crystal, space group, case, experimental value, functional, remark, calculated band gap [eV]
Hf₄S₃Te₃Se₂, -, "atomically thin sheet, -1% in-plane biaxial strain", -, WC, -, 0.00
NiPt, P4/mmm, on the lattice of NiFe, "unstrained Pt0.5Ni0.5 (alloy, disordered fcc, Fm-3m): band gap 0 eV (a metal, no gap)", revPBE, -, 0.00
ZrTiH₂, Pm, "under biaxial strain of +1.5% in the (001) plane, other dimensions fixed", -, PBEsol, -, 0.00
titanium dioxide, P4₂/nmc, pressure: 4 GPa, TiO2 (phase not stated) at ambient pressure: band gap 3.0 eV (bulk), GFN1-xTB (tight binding), doubtful: it relaxed to a cell whose proportions differ from the given one's by over 8%, 2.01
VNbCN, P3m1, "(11-20) biaxial strain, ε = +3%", -, PW91, -, 0.00
Li₂TaNbO₆, R-3, uniaxially strained by +1.6% along [0001], -, HSE06@PBE, -, 4.87
GeSi₂N₄, P2₁/m, "under biaxial strain of +1.6% in the (001) plane, other dimensions fixed", -, PBEsol+D3(BJ), -, 3.13
cesium lead chloride, Pm-3m, at the lattice parameters of CsPbBr₃, -, r²SCAN, -, 3.00
TaMoS4, P-6m2, -2% biaxial strain in the (0001) plane, -, PBE+D3(BJ), -, 0.00
Pt₂Al₃, P-3m1, -, -, PBEsol, -, 0.00
Pb₂HfTiO₆, P4mm, -, -, GW (G0W0@PBE), -, 3.59
SrAs₂O₆, P-31m, at the lattice parameters of CaAs₂O₆, -, GW (G0W0@PBE), -, 5.86
NaAg₃Li₄S₄, P-43m, "under biaxial strain of +2% in the (001) plane, other dimensions fixed", -, PBEsol, -, 0.86
NbWMo₂S₈, Cm, pressure: 3 GPa, -, PBE+D3(BJ), -, 0.00
MgZn₂O₃, Cmc2₁, uniaxially strained by -3% along [010], "MgZn2O3 (alloy, P63mc): band gap 3.99 eV (film, optical transmission)", PBE0@PBE, -, 4.04
zirconium silicate, Cmmm, -, "ZrSiO4 (body-centred tetragonal, I41/amd): band gap 6.5 eV (approximate)", LDA (VWN), -, 1.28
K₂CdSe₂O₆, R-3m, "(0001) biaxial strain, ε = +1%", "unstrained K2CdSe2O6 (R-3m): band gap 4.77 eV (powder, UV-vis diffuse reflectance)", LDA, -, 3.19
PbAl2HfO6, P4/mmm, -, -, LDA, -, 2.18
Hf₂TiMoN₄, P4mm, -, -, PBEsol, -, 0.00
Zn₄S₃Te, Cm, "(001) biaxial strain, ε = -2%", -, HSE06@PBE, -, 1.69
Sr₂RuNbO₆, P4/mmm, -, -, vdW-DF-C09, -, 0.00
Ge7Si3, R3m, +1% biaxial strain in the (11-20) plane, -, GFN1-xTB (tight binding), -, 0.16
AgTlI₂, P4/mmm, at the lattice parameters of KTlI₂, -, HSE06@PBE, -, 1.75
Ga2SeS, P3m1, +2% uniaxial strain along [11-20], -, HSE06@PBE, -, 1.55